Calculated properties

Q: What does rev-vdW-DF2 give for CdI2-type FeBr2 (space group P-3m1) (ε_[11-20] = +0.5%, uniaxial)?
A: The cell volume per atom is 24.3 Å³ per atom.
Measurements on unstrained FeBr2 (P-3m1) find a volume of 25.63 Å³/atom (293 K, diffraction).

Q: What does SevenNet-l3i5 (machine-learned potential) give for SnSi5Ge6 (space group P3m1) (-1.5% biaxial strain in the (0001) plane)?
A: The cell volume per atom is 22.8 Å³ per atom.